First-principles data

Calculations on Mg2HgSSe2 (space group No. 119) with r2SCAN yield a directional harmonic mean hole mass ⟨1/m_h*⟩⁻¹ of 0.439 m0.
With PW91, we obtain for rutile stannic oxide (space group No. 136) a directional harmonic mean hole mass ⟨1/m_h*⟩⁻¹ of 1.432 m0.
With PBE, we obtain for TiSi3C4 (space group P-4m2) (+2% biaxial strain in the (001) plane) (remark: doubtful) a directional harmonic mean hole mass ⟨1/m_h*⟩⁻¹ of 0.687 m0.
Calculations on wurtzite cadmium sulphide (space group No. 186) (under 4.5 GPa) with PBEsol yield a directional harmonic mean hole mass ⟨1/m_h*⟩⁻¹ of 0.330 m0, a Hill-averaged shear modulus G_H of 13.12 GPa, a VRH-averaged elastic modulus E of 37.34 GPa, an elastic modulus C11 of 99.03 GPa and an elastic modulus C12 of 75.41 GPa. In experiments on CdS (P63mc) at ambient pressure, the hole mass is 0.8 m_e (300 K), the shear modulus is 15 GPa, the Young's modulus is 41 GPa (polycrystal, 298 K) and the C11 is 90.7 GPa. In experiments on CdS (wurtzite, P63mc) at ambient pressure, the C12 is 53.3 GPa.
With LDA, we obtain for calcite calcium carbonate (+3% [0001] uniaxial strain, lateral dimensions fixed) a directional harmonic mean hole mass ⟨1/m_h*⟩⁻¹ of 2.357 m0.
With PBE, we obtain for LaYO3 (lanthanum yttrium oxide) (space group No. 156) (under 1.5 GPa) a directional harmonic mean hole mass ⟨1/m_h*⟩⁻¹ of 1.113 m0.
With rev-vdW-DF2, we obtain for MgO (space group Fm-3m) (-0.8% uniaxial strain along [001]) a directional harmonic mean hole mass ⟨1/m_h*⟩⁻¹ of 0.856 m0, a strain energy E_s of 0.491 meV per atom and a σ_uniaxial (tensile > 0) of -2.072 GPa.
With rev-vdW-DF2, we obtain for ordered GeS0.5Te0.5 (space group No. 160) a directional harmonic mean hole mass ⟨1/m_h*⟩⁻¹ of 0.223 m0, a Hill-averaged shear modulus G_H of 24.82 GPa, a VRH-averaged elastic modulus E of 61.55 GPa, an elastic modulus C11 of 100.1 GPa and an elastic modulus C12 of 27.41 GPa.
Calculations on Ga2AlN3 (space group No. 156) (+1% equibiaxial strain in (0001)) with PBE yield a directional harmonic mean hole mass ⟨1/m_h*⟩⁻¹ of 0.430 m0, a strain energy E_s of 2.754 meV per atom and an average in-plane normal stress (+ tensile, − compressive) of 4.167 GPa.
Calculations on rock-salt calcium sulphide (-1.2% [001] uniaxial strain) with PBE+D3(BJ) yield a directional harmonic mean hole mass ⟨1/m_h*⟩⁻¹ of 0.486 m0, a strain energy E_s of 1.460 meV per atom and a σ_uniaxial (tensile > 0) of -1.785 GPa.
With PBE, we obtain for ScInGaN3 (space group No. 156) a directional harmonic mean hole mass ⟨1/m_h*⟩⁻¹ of 0.664 m0.
Calculations on CdTe (space group Cmc21) with PBE yield a directional harmonic mean hole mass ⟨1/m_h*⟩⁻¹ of 0.171 m0. When CdTe (zincblende, F-43m) is measured, the hole mass is 0.66 m_e.
Calculations on BN (boron nitride) (space group No. 216) ((111) plane strained biaxially by +1%, remaining dimensions unchanged) with non-SCC DFTB (tight binding) yield a directional harmonic mean hole mass ⟨1/m_h*⟩⁻¹ of 0.641 m0, a strain energy E_s of 2.806 meV per atom and an average in-plane normal stress (+ tensile, − compressive) of 6.880 GPa.
With LDA, we obtain for AlN (aluminum nitride) a directional harmonic mean hole mass ⟨1/m_h*⟩⁻¹ of 0.674 m0.
Calculations on HfPtSi (space group No. 216) with vdW-DF-cx yield a directional harmonic mean hole mass ⟨1/m_h*⟩⁻¹ of 0.453 m0, a Hill-averaged shear modulus G_H of 70.34 GPa, a VRH-averaged elastic modulus E of 186.9 GPa, an elastic modulus C11 of 251.9 GPa and an elastic modulus C12 of 146.8 GPa.
Calculations on ordered Cd0.5Zn0.5S (space group No. 115) (at the lattice parameters of CdZnSe2) with LDA yield a directional harmonic mean hole mass ⟨1/m_h*⟩⁻¹ of 0.277 m0.
With PBEsol, we obtain for Pb2MgSe2Te (space group No. 139) a directional harmonic mean hole mass ⟨1/m_h*⟩⁻¹ of 0.239 m0.
Calculations on CuAu-ordered Ga0.5Al0.5As with r2SCAN yield a directional harmonic mean hole mass ⟨1/m_h*⟩⁻¹ of 0.197 m0.
Calculations on GaBP2 (space group No. 156) (+1.2% equibiaxial strain in (0001)) with SCAN yield a directional harmonic mean hole mass ⟨1/m_h*⟩⁻¹ of 0.317 m0, a strain energy E_s of 3.575 meV per atom and an average in-plane normal stress (+ tensile, − compressive) of 3.027 GPa.
With WC, we obtain for cristobalite-type BPO4 (space group I-4) (remark: doubtful) a directional harmonic mean hole mass ⟨1/m_h*⟩⁻¹ of 3.732 m0.
With PBEsol, we obtain for B1 silver(I) chloride (under 6 GPa) a directional harmonic mean hole mass ⟨1/m_h*⟩⁻¹ of 0.560 m0, a Hill-averaged shear modulus G_H of 7.43 GPa, a VRH-averaged elastic modulus E of 21.68 GPa, an elastic modulus C11 of 133.2 GPa and an elastic modulus C12 of 64.00 GPa. When AgCl (Fm-3m) at ambient pressure is measured, the Young's modulus is 20 GPa, the C11 is 60.1 GPa (single crystal, 293 K, ultrasonic) and the C12 is 37.65 GPa (single crystal, 230 K). When AgCl (rock salt, Fm-3m) at ambient pressure is measured, the shear modulus is 8.1 GPa (300 K, Hill average of single-crystal constants, ultrasonic pulse).
With optB86b-vdW, we obtain for BeCdSSe (space group No. 156) a directional harmonic mean hole mass ⟨1/m_h*⟩⁻¹ of 0.355 m0, a Hill-averaged shear modulus G_H of 23.82 GPa, a VRH-averaged elastic modulus E of 63.19 GPa, an elastic modulus C11 of 80.36 GPa and an elastic modulus C12 of 42.95 GPa.
With PBE+D3, we obtain for CdZnTe2 (space group R3m) a directional harmonic mean hole mass ⟨1/m_h*⟩⁻¹ of 0.180 m0.
Calculations on delafossite CuLaO2 with vdW-DF-cx (remark: doubtful) yield a directional harmonic mean hole mass ⟨1/m_h*⟩⁻¹ of 1.919 m0.
With LDA (VWN), we obtain for LiZnP (lithium zinc phosphide) (space group No. 216) (under 12 GPa) a directional harmonic mean hole mass ⟨1/m_h*⟩⁻¹ of 0.223 m0.
With rVV10, we obtain for zinc-blende AlAs (space group F-43m) (at 2 GPa) a directional harmonic mean hole mass ⟨1/m_h*⟩⁻¹ of 0.223 m0.
With PBE+D3(BJ), we obtain for wurtzite MgS (space group P63mc) a directional harmonic mean hole mass ⟨1/m_h*⟩⁻¹ of 0.669 m0.
With LDA, we obtain for half-Heusler ZrCoSb (at the lattice parameters of ZrCoBi) a directional harmonic mean hole mass ⟨1/m_h*⟩⁻¹ of 1.258 m0 and a maximum atom-resolved spin moment of 0.000 μB.
With LDA, we obtain for ordered Mg0.5Zn0.5O (space group No. 160) (remark: doubtful) a directional harmonic mean hole mass ⟨1/m_h*⟩⁻¹ of 0.743 m0.
Calculations on ordered Sc0.5Al0.5N (space group No. 160) with PBEsol (remark: doubtful) yield a directional harmonic mean hole mass ⟨1/m_h*⟩⁻¹ of 2.241 m0.
Calculations on rock-salt CaO (space group Fm-3m) with PBEsol yield a directional harmonic mean hole mass ⟨1/m_h*⟩⁻¹ of 0.815 m0.
Calculations on ceria (cerium dioxide) (space group No. 225) (+1.5% equibiaxial strain in (001)) with r2SCAN yield a directional harmonic mean hole mass ⟨1/m_h*⟩⁻¹ of 1.445 m0, a strain energy E_s of 6.700 meV per atom and an average in-plane normal stress (+ tensile, − compressive) of 5.852 GPa.